First-principles data

TlCaSbI6 [P312] by r2SCAN+rVV10 shifted to the HSE06 gap -> n∞ 2.36, high-frequency relative permittivity 5.55, refractive index at 589 nm 2.61, double refraction at long wavelengths 0.000, optical birefringence at 589 nm 0.002, lowest photon energy with direct absorption coefficient α_dir ≥ 1 μm⁻¹ 2.83 eV
BiAlO3 [C2/c] by r2SCAN shifted to the HSE06 gap -> n∞ 2.33, high-frequency relative permittivity 5.42, refractive index at 589 nm 2.41, double refraction at long wavelengths 0.036, optical birefringence at 589 nm 0.045, Abbe number Vd 21
LiPbCrCl6 [P-31c] by r2SCAN+U shifted to the HSE06 gap -> n∞ 1.98, high-frequency relative permittivity 3.92, refractive index at 589 nm 2.06, double refraction at long wavelengths 0.020, optical birefringence at 589 nm 0.027, Abbe number Vd 16
iron thioaluminate [I-42m] by r2SCAN shifted to the HSE06 gap -> n∞ 2.08, high-frequency relative permittivity 4.34, refractive index at 589 nm 2.14, double refraction at long wavelengths 0.031, optical birefringence at 589 nm 0.034, Abbe number Vd 27
C32H26Mn2N4O10 [P-1] by r2SCAN+rVV10 shifted to the HSE06 gap -> n∞ 1.79, high-frequency relative permittivity 3.22, refractive index at 589 nm 1.85, double refraction at long wavelengths 0.425, optical birefringence at 589 nm 0.485, lowest photon energy with direct absorption coefficient α_dir ≥ 1 μm⁻¹ 2.94 eV
Sm3(BO3)S3 [P-1] by r2SCAN shifted to the HSE06 gap -> n∞ 2.31, high-frequency relative permittivity 5.33, refractive index at 589 nm 2.42, double refraction at long wavelengths 0.061, optical birefringence at 589 nm 0.078, lowest photon energy with direct absorption coefficient α_dir ≥ 1 μm⁻¹ 2.89 eV
CeMg2TiN4 [Pmn21] by r2SCAN shifted to the HSE06 gap -> n∞ 2.54, high-frequency relative permittivity 6.46, refractive index at 589 nm 2.74, double refraction at long wavelengths 0.168, optical birefringence at 589 nm 0.217, Abbe number Vd 8.3
AgMgGaTe3 [Cm] by r2SCAN+rVV10 shifted to the HSE06 gap -> n∞ 2.76, high-frequency relative permittivity 7.59, refractive index at 589 nm 3.05, double refraction at long wavelengths 0.040, optical birefringence at 589 nm 0.474, lowest photon energy with direct absorption coefficient α_dir ≥ 1 μm⁻¹ 1.21 eV
La2AmO5 [C2/c] by r2SCAN shifted to the HSE06 gap -> n∞ 2.05, high-frequency relative permittivity 4.18, refractive index at 589 nm 2.10, double refraction at long wavelengths 0.071, optical birefringence at 589 nm 0.076, lowest photon energy with direct absorption coefficient α_dir ≥ 1 μm⁻¹ 2.93 eV
mikasaite (iron(III) sulphate) by r2SCAN+U shifted to the HSE06 gap -> n∞ 1.75, high-frequency relative permittivity 3.06, refractive index at 589 nm 1.81, double refraction at long wavelengths 0.002, optical birefringence at 589 nm 0.003, Abbe number Vd 17 [lab value: refractive index 1.775 (powder, at 589 nm)]
RbLiO [Pnma] by r2SCAN shifted to the HSE06 gap -> n∞ 1.69, high-frequency relative permittivity 2.86, refractive index at 589 nm 1.73, double refraction at long wavelengths 0.103, optical birefringence at 589 nm 0.117, Abbe number Vd 27
Y2HfO5 [C2/c] by r2SCAN shifted to the HSE06 gap -> n∞ 1.93, high-frequency relative permittivity 3.71, refractive index at 589 nm 1.96, double refraction at long wavelengths 0.062, optical birefringence at 589 nm 0.066, Abbe number Vd 46
C28H24N2S2 [P-1] by r2SCAN+rVV10 shifted to the HSE06 gap -> n∞ 1.93, high-frequency relative permittivity 3.71, refractive index at 589 nm 2.07, double refraction at long wavelengths 0.420, optical birefringence at 589 nm 0.664, lowest photon energy with direct absorption coefficient α_dir ≥ 1 μm⁻¹ 2.93 eV
La6ZnGe2S14 [P3] by r2SCAN shifted to the HSE06 gap -> n∞ 2.53, high-frequency relative permittivity 6.38, refractive index at 589 nm 2.68, double refraction at long wavelengths 0.008, optical birefringence at 589 nm 0.010, Abbe number Vd 13
CsRb4CuP2 [P6_3/mmc] by r2SCAN+rVV10 shifted to the HSE06 gap -> n∞ 2.41, high-frequency relative permittivity 5.82, refractive index at 589 nm 3.23, double refraction at long wavelengths 0.362, optical birefringence at 589 nm 0.720, lowest photon energy with direct absorption coefficient α_dir ≥ 1 μm⁻¹ 1.54 eV
Na4ZrMo4O16 [I4_1/a] by r2SCAN shifted to the HSE06 gap -> n∞ 1.94, high-frequency relative permittivity 3.78, refractive index at 589 nm 1.99, double refraction at long wavelengths 0.014, optical birefringence at 589 nm 0.015, Abbe number Vd 28
CaMg2VF8 [Cmmm] by r2SCAN+U shifted to the HSE06 gap -> n∞ 1.44, high-frequency relative permittivity 2.07, refractive index at 589 nm 1.45, double refraction at long wavelengths 0.031, optical birefringence at 589 nm 0.033, Abbe number Vd 90
Tl2PdICl3 [Amm2] by r2SCAN+rVV10 shifted to the HSE06 gap -> n∞ 2.13, high-frequency relative permittivity 4.53, refractive index at 589 nm 2.25, double refraction at long wavelengths 0.197, optical birefringence at 589 nm 0.272, lowest photon energy with direct absorption coefficient α_dir ≥ 1 μm⁻¹ 2.59 eV
RbPuP2S7 [P21/c] by r2SCAN shifted to the HSE06 gap -> n∞ 2.07, high-frequency relative permittivity 4.27, refractive index at 589 nm 2.12, double refraction at long wavelengths 0.079, optical birefringence at 589 nm 0.092, Abbe number Vd 26
NiTeO4 [P21/c] by r2SCAN+U shifted to the HSE06 gap -> n∞ 2.07, high-frequency relative permittivity 4.28, refractive index at 589 nm 2.14, double refraction at long wavelengths 0.114, optical birefringence at 589 nm 0.109, lowest photon energy with direct absorption coefficient α_dir ≥ 1 μm⁻¹ 3.27 eV
RbPb2PuBr8 [P2/m] by r2SCAN+rVV10 shifted to the HSE06 gap -> n∞ 1.84, high-frequency relative permittivity 3.37, refractive index at 589 nm 1.87, double refraction at long wavelengths 0.048, optical birefringence at 589 nm 0.050, Abbe number Vd 32
RbHoTe2 [R-3m] by r2SCAN+rVV10 shifted to the HSE06 gap -> n∞ 2.46, high-frequency relative permittivity 6.06, refractive index at 589 nm 2.73, double refraction at long wavelengths 0.147, optical birefringence at 589 nm 0.256, lowest photon energy with direct absorption coefficient α_dir ≥ 1 μm⁻¹ 2.97 eV
Tl3Zn2PdF9 [P-3m1] by r2SCAN shifted to the HSE06 gap -> n∞ 1.83, high-frequency relative permittivity 3.35, refractive index at 589 nm 1.87, double refraction at long wavelengths 0.011, optical birefringence at 589 nm 0.018, Abbe number Vd 28
RbPHS3 [C2/m] by r2SCAN shifted to the HSE06 gap -> n∞ 2.07, high-frequency relative permittivity 4.29, refractive index at 589 nm 2.15, double refraction at long wavelengths 0.175, optical birefringence at 589 nm 0.210, Abbe number Vd 19